DFT results

Calculations on C6H5FN2 (space group P-1) with r²SCAN+D4 (remark: doubtful) yield a conduction-band effective mass of 5.07 m₀.

Calculations on YZrPt2 (space group P4/mmm) with DFT-PBEsol yield a bulk modulus B_0 of 136 GPa.

Calculations on Mo3PtB4 (space group Pmmm) (+0.5% uniaxial strain along [100]) with optB88-vdW yield a density of states within about 0.2 eV of the Fermi energy of 0.493 states/eV per atom.

With vdW-DF-cx+U, we obtain for BiNi2GaO6 (space group R3) (remark: doubtful: the run may have ended in a false, metastable or unconverged electronic or spin state) a magnetic moment per atom of 0.2 μB/atom.

With AM05, we obtain for Fe6AlGe2 (space group P-62m) a density of states within about 0.2 eV of the Fermi energy of 0.818 states/eV per atom, a spin polarization near E_F of -42.20 % and a maximum local spin moment of 2.164 μ_B.

With PET-OMat-S (machine-learned potential), we obtain for TiV3C2N2 (space group P-6m2) an elastic stiffness c44 of 156.1 GPa, a Voigt-Reuss-Hill Poisson ratio ν_VRH of 0.258, a longitudinal wave velocity of the polycrystalline aggregate of 9.574 km/s, a transverse sound velocity v_t of the polycrystalline aggregate of 5.466 km/s and an elastic-constant Debye temperature T_D of 861.2 K.

With DFT-PBEsol, we obtain for CoPd3Sn4 (space group P-3m1) (remark: doubtful) a transverse sound velocity v_t of the polycrystalline aggregate of 2.189 km/s and an elastic-constant Debye temperature T_D of 274.9 K.

Calculations on I2Br (space group C2) with PBEsol+D3(BJ) (remark: doubtful) yield a reciprocal of the direction-averaged inverse hole effective mass of 0.967 m₀.

With DFT-HSE06, we obtain for KTlInF7 (space group Amm2) a cell volume per atom of 16 Å³ per atom.

Calculations on gallium(II) selenide (space group Fm-3m) with rev-vdW-DF2 yield a cell volume per atom of 21 Å³ per atom. Experiment gives GaSe (P63/mmc) a volume of 24.24 Å³/atom (diffraction).

Calculations on Sr2FeAsO6 (space group I4/m) (spins ferromagnetic) with DFT-r2SCAN yield a theoretical E_g of 1.2 eV.

With DFT-r2SCAN, we obtain for ordered SrZr0.5Hf0.5O3 (space group C2/m) a bulk modulus B_0 of 164 GPa.